Simulation summary

| Compound | Symmetry | System | Method | Remark | Result | experimental value |
|---|---|---|---|---|---|---|
| NbSnSi6C4Ge4 | Amm2 | - | DFT-PBEsol | - | density of states within about 0.4 eV of the Fermi level 0.369 states/eV per atom | - |
| FePd4Ni4 | #139 | biaxially strained by -3% in the (110) plane | PET-OMat-S (machine-learned potential) | - | volume 13 Å³/atom | - |
| Zr3TiSe8 | #44 | - | DFT-r2SCAN | - | energy relative to the Cmmm order 1.066 meV/atom | - |
| C5H5ClIN | #11 | under uniaxial strain of -0.75% in the [001] direction | rVV10 | doubtful | hole mass (harmonic mean over directions) 2.910 m_e | - |
| TeSeO4 | #25 | - | HSE06+D3(BJ) | doubtful: it includes the strain energy of another functional's geometry | energy relative to the Pmmn order 8.608 meV/atom | - |
| Co2Pt3 | #12 | same cell size and shape as Co2Ni3 | PBEsol+DMFT | - | calculated band gap 0.0 eV | - |
| Si5Ge4Sn | #44 | under uniaxial strain of +2.4% in the [001] direction | PET-OMat-S (machine-learned potential) | - | volume 23 Å³/atom | - |
| Na2CaHfTe4 | #10 | biaxially strained by +2% in the (010) plane | DFT-HSE06 | - | volume 32 Å³/atom | - |
| Cs2InBiI6 | R3 | +0.75% shear strain between [1-100] and [0001] | DFT-r2SCAN | - | hole mass (harmonic mean over directions) 0.062 m_e | - |
| Al4NP2Sb | #38 | - | LAK | - | density of states within about 0.2 eV of the Fermi level 0.111 states/eV per atom | - |
| CoAl | #198 | same cell size and shape as PtAl | DFT-r2SCAN | - | magnetic moment 0.5 μB/atom | - |
| BaSrZrS4 | #107 | - | GLLB-SC | - | calculated band gap 1.6 eV | - |
| AgLiAl2Te4 | #82 | - | AM05 | - | hole mass (harmonic mean over directions) 0.399 m_e | - |
| BeCd3S2Se2 | #160 | - | OFR2 | - | electron effective mass 0.13 m_e | - |
| TiNb2Mn3 | P4/mmm | - | PET-OMat-S (machine-learned potential) | - | formation energy -0.2 eV/atom | - |
| Sn2S3Se | #156 | +3% (0001) biaxial strain, out-of-plane dimension fixed | HSE06@PBE | - | calculated smallest direct gap 1.837 eV | - |
| InN | #216 | - | B3LYP | - | volume 16 Å³/atom | InN (P63mc): volume 15.39 Å³/atom (diffraction) |
| Zn2Sn2HgTe5 | #1 | - | PET-OMAD-S (machine-learned potential) | - | volume 30 Å³/atom | - |
| 211 MAX phase Nb2AlC | - | under uniaxial strain of +3.6% in the [11-20] direction | DFT-PBEsol | - | volume 15 Å³/atom | - |
| As2Sb2Se3Te3 | Pm | - | MACE-MPA-0 (machine-learned potential) | doubtful: it relaxed to a cell whose proportions differ from the given one's by over 8% | lowest optical phonon at the zone centre (negative if imaginary) 16.67 cm⁻¹ | - |
| CaLa2O4 | #63 | - | PBEsol+D3 | - | calculated smallest direct gap 2.663 eV | - |
| GeSi7C2 | #160 | - | DFT-r2SCAN | - | formation energy 0.3 eV/atom | - |
| PuPt2 | Fd-3m | - | DFT-PBEsol | - | elastic constant C44 98.64 GPa; largest spin moment on one atom 4.958 μB; Poisson's ratio (Hill average) 0.298; longitudinal speed of sound in a polycrystal 3.975 km/s; transverse speed of sound in a polycrystal 2.130 km/s; elastic Debye temperature 268.8 K | - |
| Fe2TeSe6 | #136 | - | DFT-r2SCAN | - | calculated band gap 0.0 eV | - |